Simulation summary

AlGaAsSb (space group #25) / PBEsol / theoretical energy gap between occupied and unoccupied states: 0.111 eV
Sc2YN3 (space group P-3m1), (10-10) surface, 5.6 Å film / PBEsol / N(E) within ~0.2 eV of E_F: 0.458 states/eV per atom
B1 aluminum nitride / PBE+D4 (remark: doubtful: it includes the strain energy of another functional's geometry) / formation energy from the elements: -1.43 eV atom⁻¹; vs experiment: AlN (P63mc): formation enthalpy = -318 kJ/mol (298.15 K)
Mo3Nb2VS12, sheet / r2SCAN / electron work function: 6.17 eV
rorisite (CaFCl) (space group P4/nmm), neutral Ca vacancy, 48-atom cell / r²SCAN+D4 / cell spin magnetic moment: 2 μB / maximum local spin moment: 0.198 μB
Li3La3Si4 (space group Amm2) / PBEsol / volume: 22.1 Å3/atom
Sb2Se2Te, neutral antimony vacancy (V_{Sb}) (next to 3 Se and 3 Te) in a sheet, +1.5% in-plane biaxial strain, 35-atom supercell, referenced to the pure elements / PBE+D3(BJ) (remark: doubtful: it includes the strain energy of another functional's geometry) / E_f: 2.34 eV
TiVSi4 (titanium vanadium silicide) (space group #38), (010) slab, 7.0 Å thick film / PBE / N(E) within ~0.2 eV of E_F: 0.545 states/eV per atom
WZnCaSrO6 (space group #7) / LDA (remark: doubtful) / effective mass of electrons: 2.06 m_0
Ti2NbVN4 (titanium niobium vanadium nitride) (space group #47) / r2SCAN / N(E) within ~0.4 eV of E_F: 0.555 states/eV per atom
CsRbScInF6 (space group F-43m) / PBE (remark: doubtful: the cell and its end members may not have kept one structure) / ΔE_mix vs. Fm-3m Cs2ScInF6 and Fm-3m Rb2ScInF6: 1.231 meV atom⁻¹
BaLaFe2O6 (space group Fm-3m) / PBEsol / theoretical band gap: 0.00 eV
SnS (space group Pnma), (010) surface, 8.0 Å film / r2SCAN / EA: 3.97 eV; vs experiment: SnS (Pnma): electron affinity = 3.65 eV (single crystal, 300 K, XPS and IPES)
AlGa2BP4 (space group #8) / PBEsol / mean interatomic distance between gallium and its 4 nearest neighbouring atoms: 2.315 angstrom
InGaP2 (space group P3m1), Ru substituting for Ga (site 1 of 3), 1 in 9 / PBE0 (remark: doubtful) / cell spin magnetic moment: 1 μB / maximum local spin moment: 0.602 μB
epsilon-indium monoselenide, sheet, layer count 1 / LDA (VWN) / theoretical band gap: 1.52 eV; vs experiment: InSe (P-6m2): optical gap = 1.9 eV (film, 2 layers, 300 K, photoluminescence)
Ge5SiN8 (space group F-43m), neutral N vacancy (next to 3 Ge and 1 Si), 28-atom cell, from the pure elements / vdW-DF (remark: doubtful: it includes the strain energy of another functional's geometry) / E_f: 3.16 eV
Zn3CdAs8 (zinc cadmium arsenide) (space group #21), neutral cadmium-on-zinc antisite defect (Cd_{Zn}) (site 2 of 2), relative to the pure elements, supercell of 24 atoms / PBE+D3(BJ) (remark: doubtful: it includes the strain energy of another functional's geometry) / E_f: 0.11 eV
fcc cobalt, substitutional manganese impurity (Mn_{Co}), 1 out of 27 / SevenNet-l3i5 (machine-learned potential) / substitution energy: 0.56 eV
W-Mo compound WMo (space group #65), (100) slab, 11.1 Å thick film / rVV10 / N(E) within ~0.2 eV of E_F: 0.912 states/eV per atom
Au-In compound Au3In (space group #59), neutral indium vacancy (V_{In}), 32-atom simulation cell, Au-rich chemical potentials / LDA (remark: doubtful: it includes the strain energy of another functional's geometry) / E_f: 1.46 eV
Hf4Bi2NaKO12 (space group #25) / HSE06@PBE / theoretical band gap: 5.01 eV
β-gallium selenide (space group #194), sheet, number of layers: 2 / HSE06 / ionisation energy: 5.93 eV; vs experiment: GaSe (P-6m2): ionisation energy = 5.4 eV (ultraviolet photoemission in ultrahigh vacuum)
SnGeO4(010) slab (space group #65), 6.6 Å thick film / PBE (remark: doubtful: it includes the strain energy of another functional's geometry) / surface energy γ: 0.76 J/m^2